* Li6PO5I [F-43m]: vdW-DF2 volume 12 Å³ per atom
* diyttrium triselenide [C2/m]: PET-OMAD-S (machine-learned potential) bulk modulus 38 GPa
* CdCuAgSiSe4 [I-4]: SCAN+rVV10 volume 24 Å³ per atom
* NbTl2CsSe4 [I-42m]: DD-RSH-CAM theoretical band gap 3.2 eV
* AlIn4P4As [I-4m2]: PET-OMAD-S (machine-learned potential) shear modulus (Hill average) 30.53 GPa, Young's modulus (Hill average) 79.30 GPa, elastic constant C11 114.2 GPa, elastic constant C12 30.31 GPa, elastic constant C13 52.47 GPa, elastic constant C33 91.64 GPa
* KCaBr3 [R-3]: DFT-PBEsol volume 35 Å³ per atom
* HgHfPd [P4/nmm]: BEEF-vdW energy of formation -0.3 eV per atom
* Sr2Ba2AsSbI2 [P2/m]: DFT-PBEsol (remark: doubtful) mean electron mass 0.38 electron masses
* Mg2STe [R3m]: hybrid DFT (HSE06) theoretical band gap 2.3 eV
* Ta2TiSi2C5 [P3m1]: DFT-PBEsol (remark: without LO-TO splitting) top optical phonon 760 cm⁻¹
* Mo4W2TaHf [P4/mmm]: rSCAN theoretical band gap 0.0 eV
* Au3Mo2Mg [P4/mmm]: SevenNet-l3i5 (machine-learned potential) bulk modulus 148 GPa
* Ta2WS5Te [P3m1]: DFT-PBEsol (remark: doubtful: it includes the strain energy of another functional's geometry) energy of formation -0.9 eV per atom
* 2H-tantalum disulphide, +3% strain along the [1-100] axis, no transverse cell relaxation: HSE06+D3(BJ) theoretical band gap 0.0 eV
* SnZn2AuBa [I4mm]: hybrid DFT (HSE06) (remark: doubtful: it includes the strain energy of another functional's geometry) energy of formation -0.5 eV per atom
* Pb4CdSTe4 [R3m], +1.2% shear strain between [11-20] and [1-100]: hybrid DFT (HSE06) theoretical band gap 0.9 eV
* L12 Au3Ni: DFT (r2SCAN) electron-phonon coupling constant λ 0.167, electrons' mean free path at 300 K 17.89 nm
* ScGaN2 [Pmn21]: HLE17 theoretical band gap 3.2 eV
* chalcopyrite CuGaS2 [I-42d]: hybrid DFT (HSE06) volume 19 Å³ per atom [measured: volume = 18.75 Å³/atom (diffraction)]
* SnSc2O2 [I4/mmm]: DFT-PBEsol density of states within about 0.4 eV of the Fermi level 0.163 states/eV per atom
* ScCsTe2 [R-3m]: DFT (r2SCAN) mean electron mass 0.58 electron masses
* PdTaHfSi2 [Cm]: BEEF-vdW density of states within about 0.4 eV of the Fermi level 0.348 states/eV per atom, energy of mixing from Hf2PdSi2 and Ta2PdSi2 in the Immm structure -16.38 meV/atom
* Cs4OBrI [I4mm]: DFT-PBEsol volume 43 Å³ per atom
* PtSnS2Se2 [C2/m]: r2SCAN+rVV10 energy of formation -0.5 eV per atom